## Pd5CoSi2Ge in Amm2, -2% uniaxial strain along [100]
PET-OMat-S (machine-learned potential) results
volume: 14.2 A^3/atom

## La2YAl3O9 in P4/mmm, +1.5% biaxial strain in the (001) plane
PBE results
volume: 11.0 A^3/atom

## K2NaAsCl6 in Fm-3m, at 2 GPa
PET-MAD-S 1.6+D3(BJ) (machine-learned potential) results
volume: 25.1 A^3/atom

## Pt3In5Al in P3m1
MACE-MPA-0 (machine-learned potential) results
volume: 21.9 A^3/atom

## 3R-molybdenum diselenide, -0.5% biaxial strain in the (0001) plane
LDA results
volume: 19.5 A^3/atom

## KAsCO in R3m
PBEsol results
volume: 27.5 A^3/atom

## hexagonal molybdenum disilicide
WC results
volume: 13.4 A^3/atom
measured: MoSi2 (I4/mmm): volume 13.42 Å³/atom (diffraction)

## Sn2GeSiO8 in I-4
PBE results
volume: 10.5 A^3/atom

## In2GaAlO6 in Cm
PBEsol results
volume: 11.6 A^3/atom

## ZrHf3O8 in P2/m
LDA results
volume: 12.2 A^3/atom

## Ga5InAsSb5 in Pmm2
LDA results
volume: 27.8 A^3/atom

## InBAs2 in R3m
LDA results
volume: 20.0 A^3/atom

## TiAl3-type TaGa3, at 9 GPa
r²SCAN results
volume: 14.8 A^3/atom
measured: TaGa3 (I4/mmm) at ambient pressure: volume 16.05 Å³/atom (diffraction)

## BaZnAsF in P4/nmm, -1.6% uniaxial strain along [100]
PET-OMAD-S+D3(BJ) (machine-learned potential) results
volume: 19.8 A^3/atom

## GeSi3O8 in R3m
rigid-ion Morse (force field) results
volume: 17.9 A^3/atom

## ZnSiP2 in P3m1
PBE results
volume: 19.7 A^3/atom

## SiSI2 in C2/m
rVV10 results
volume: 32.4 A^3/atom

## ZrSi (zirconium monosilicide) in Fm-3m
PBEsol results
volume: 19.1 A^3/atom
measured: ZrSi (Cmcm): volume 17.49 Å³/atom (diffraction)

## Ni (nickel)
PET-OMat-S (machine-learned potential) results
volume: 10.8 A^3/atom
measured: volume 10.94 Å³/atom (293 K, diffraction)

## Si4Ge2CSn in P3m1, P3m1 order with 23% unlike pairs
GFN1-xTB (tight binding) results
volume: 20.5 A^3/atom

## HgPSe2 in R-3m, at 1 GPa
PBE results
volume: 22.0 A^3/atom

## CoIrAl2 in P4/mmm
PBE results
volume: 12.7 A^3/atom

## Ni2GaBi in Pmc2_1
PET-MAD-S 1.6 (machine-learned potential) results
volume: 16.3 A^3/atom

## SrNi2As2 in P4/nmm
PET-OMat-S (machine-learned potential) results
volume: 17.5 A^3/atom

## CuInSn in I4mm
PBE results
volume: 21.5 A^3/atom

## PbZrO3 (PZO) in P4mm
SevenNet-l3i5 (machine-learned potential) results
volume: 15.2 A^3/atom
measured: PbZrO3 (Pbam): volume 14.25 Å³/atom (300 K, diffraction)

## Ga3In2N5 in R-3m
PBE results
volume: 11.0 A^3/atom

## 1T-PtSe2 in P-3m1
PBE+D3(BJ) results
volume: 19.8 A^3/atom
measured: volume 20.18 Å³/atom (diffraction)

## PbSiGe2 in P-4m2, -2% uniaxial strain along [110]
PBEsol results
volume: 25.7 A^3/atom

## wurtzite BeO in P63mc
LDA results
volume: 6.6 A^3/atom
measured: volume 6.90 Å³/atom (diffraction)

## HgB2TiO6 in R-3
MACE-MPA-0 (machine-learned potential) results
volume: 10.9 A^3/atom

## PbCdTe2 in P-6m2, at 3 GPa
LDA results
volume: 34.6 A^3/atom